formula, space group, case, measured, method, remark, heat of formation [eV per atom]
ScGaN2, C2/m, -, -, PBEsol, -, -1.07
hexagonal GaZn₆Sb, "P6̄m2, hexagonal", -, -, LDA+SOC, doubtful: it includes the strain energy of another functional's geometry, 0.20
orthorhombic ZrNbGe₂Si₈, "Amm2, orthorhombic", -, -, PW91, doubtful: it includes the strain energy of another functional's geometry, 0.05
WSn2S2Se4, P3m1, -, -, LDA, doubtful: it includes the strain energy of another functional's geometry, -0.32
tetragonal Bi₄Mn₂CaSr, "P4mm, tetragonal", -, -, PBE, not the ground state, -0.25
trigonal AlGaN₂, "P3m1, trigonal", "P3m1 ordering, 12% unlike pairs", -, PBEsol, -, -1.07
trigonal Al₅Ga₃N₈, "P3m1, trigonal", "P3m1 ordering, 25% unlike pairs", -, PET-MAD-S 1.6 (machine-learned potential), -, -1.28
tetragonal AgSrSBr, "P4/nmm, tetragonal", -, -, BLYP, doubtful: it includes the strain energy of another functional's geometry, -1.34
orthorhombic NbMnO₄, "Cmmm, orthorhombic", -, -, PBE, not the ground state, -2.36
monoclinic Mn₃CsP₅O₁₉, "Cm, monoclinic", -, -, PBE+U, -, -2.39
cubic AlSb, "Pa3̄, cubic", -, AlSb (F-43m): formation enthalpy -12.034 kcal/mol (298 K), TPSS, -, -0.03
monoclinic GaInNAs, "Pm, monoclinic", -, -, r2SCAN+D3(BJ), doubtful: it includes the strain energy of another functional's geometry, -0.15
wurtzite AlN, P63mc, -, "formation enthalpy -318 kJ/mol (298 K, Kubaschewski thermochemical tables)", PBEsol+SOC, doubtful: it includes the strain energy of another functional's geometry, -1.52
tetragonal Hf₃Ca₃Si₂C₂, "P4̄m2, tetragonal", -, -, SCAN, doubtful: it includes the strain energy of another functional's geometry, -0.22
tetragonal TiZrS₄, "P4̄m2, tetragonal", -, -, MACE-MPA-0 (machine-learned potential), -, -1.12
orthorhombic Al₂MoB₂, "Imm2, orthorhombic", -, -, PBE, doubtful: it includes the strain energy of another functional's geometry, 0.03